orthorhombic FeCrB3 (#63) / DFT (r2SCAN) / atomic volume: 7.8 Å^3/atom
Ni2RhCu (Cm) / DFT (r2SCAN) / atomic volume: 11.7 Å^3/atom
Hg5Tl2Te (Cm) / DFT (r2SCAN) / atomic volume: 30.6 Å^3/atom
NaV(AsO4)(CO3) (P21) / r2SCAN+U / atomic volume: 13.8 Å^3/atom
orthorhombic Al2Fe (#62) / DFT (r2SCAN) / atomic volume: 13.2 Å^3/atom
orthorhombic Ni10ZrSr (#47) / DFT (r2SCAN) / atomic volume: 13.3 Å^3/atom
cubic AlLiNa2H6 (#225) / DFT (r2SCAN) / atomic volume: 9.7 Å^3/atom
monoclinic Pt3Ni2O8 (#12) / r2SCAN+U / atomic volume: 11.3 Å^3/atom
AgCoMnCl6 (P-31c) / r2SCAN+U / atomic volume: 21.9 Å^3/atom
rhombohedral CrSc3Na3O8 (#166) / r2SCAN+U / atomic volume: 12.0 Å^3/atom
tetragonal Zn2AgLa3 (#123) / DFT (r2SCAN) / atomic volume: 26.9 Å^3/atom
monoclinic NdSO4Cl (#14) / DFT (r2SCAN) / atomic volume: 14.9 Å^3/atom
NbFeP (P21/m) / DFT (r2SCAN) / atomic volume: 12.9 Å^3/atom
tetragonal Pt2FeTi (#139) / DFT (r2SCAN) / atomic volume: 14.4 Å^3/atom
monoclinic DyLiO2 (#14) / DFT (r2SCAN) / atomic volume: 12.9 Å^3/atom; vs observed: volume = 13.18 Å³/atom (diffraction)
orthorhombic Ir5RhFe6 (#65) / DFT (r2SCAN) / atomic volume: 13.3 Å^3/atom
Ba2(BO3)I (P-3m1) / DFT (r2SCAN) / atomic volume: 22.8 Å^3/atom
orthorhombic GaCu3Hf2 (#69) / DFT (r2SCAN) / atomic volume: 15.5 Å^3/atom
tetragonal Sn2AuPt9 (#123) / DFT (r2SCAN) / atomic volume: 16.1 Å^3/atom
Ba4Ru3OsO12 (R-3m) / DFT (r2SCAN) / atomic volume: 13.6 Å^3/atom
NaCrO(PO4) (C2/c) / r2SCAN+U / atomic volume: 10.6 Å^3/atom
orthorhombic HgCaLi (#63) / DFT (r2SCAN) / atomic volume: 24.7 Å^3/atom
orthorhombic Ag6ScY5 (#65) / DFT (r2SCAN) / atomic volume: 23.1 Å^3/atom
HfPt5P (P4/mmm) / DFT (r2SCAN) / atomic volume: 15.8 Å^3/atom
monoclinic WYbN3 (#15) / DFT (r2SCAN) / atomic volume: 15.0 Å^3/atom
CaNi3PdB (P6/mmm) / DFT (r2SCAN) / atomic volume: 13.1 Å^3/atom
orthorhombic Ga2K3As2 (#71) / r2SCAN+rVV10 / atomic volume: 29.0 Å^3/atom
hexagonal SnAl2Au2 (#194) / DFT (r2SCAN) / atomic volume: 19.9 Å^3/atom
rhombohedral BaZr4As6O24 (#148) / DFT (r2SCAN) / atomic volume: 16.3 Å^3/atom
Ra2CaAmO6 (P21/c) / DFT (r2SCAN) / atomic volume: 16.6 Å^3/atom
monoclinic ZnAu3Cu (#15) / DFT (r2SCAN) / atomic volume: 15.6 Å^3/atom
Ca4Ag3 (R-3m) / DFT (r2SCAN) / atomic volume: 28.4 Å^3/atom